## ordered LuSc0.5In0.5N2 [I-4m2]
PET-MAD-S 1.6+D3(BJ) (machine-learned potential) results
softest optical mode frequency at q = 0 (negative if unstable): 137.1 cm-1

## Ga2AlAs3 [I-4m2], +1% biaxial strain in the (001) plane
GFN1-xTB (tight binding) results
strain energy: 1.137 meV atom⁻¹
average in-plane stress (σxx + σyy)/2 (tensile > 0): 0.757 GPa

## SbRuFe2O6 [R3]
PBE results
formation energy per atom: -1.02 eV per atom

## Cd5Sn [R32], +2% biaxial strain in the (0001) plane, other dimensions held
LAK results
DOS within ~0.2 eV of EF: 0.385 states/eV per atom

## Si2SeCTe5 [P3m1], at 2 GPa
LDA (VWN) results
computed bandgap energy: 0.00 eV

## AlGaO3 [R-3]
TPSS results
computed bandgap energy: 3.85 eV
experimental value: AlGaO3 (alloy, R-3c): band gap 6.45 eV (film, XPS energy-loss onset)

## Pt3Zn3SnSb [Pmm2], +1.5% biaxial strain in the (100) plane
PBE results
volume per atom: 17.6 Å3/atom

## Ge3Hf3N8 [C2]
PET-OMat-S (machine-learned potential) results
softest optical mode frequency at q = 0 (negative if unstable): 49.26 cm-1

## ordered Li4Si0.5Ge0.5O4 [Amm2]
PBE results
formation energy per atom: -2.20 eV per atom

## TaNbO5 [Pm], +2.4% biaxial strain in the (001) plane, other dimensions held
HSE06 results
computed bandgap energy: 2.72 eV

## NbSn2O6 [P-3m1]
MACE-MPA-0 (machine-learned potential) results
remark: doubtful: it relaxed to a cell whose proportions differ from the given one's by over 8%
modulus of rigidity (Hill average): 59.67 GPa
Young's modulus E in the Hill approximation: 151.3 GPa
elastic constant C11: 250.1 GPa
elastic constant C12: 83.15 GPa
elastic constant C13: 92.49 GPa
elastic constant C33: 92.20 GPa

## Fe4Co3Pd [Im-3m], +3% uniaxial strain along [111]
SevenNet-l3i5 (machine-learned potential) results
strain energy: 6.682 meV atom⁻¹
axial stress under uniaxial loading (tensile positive): 5.792 GPa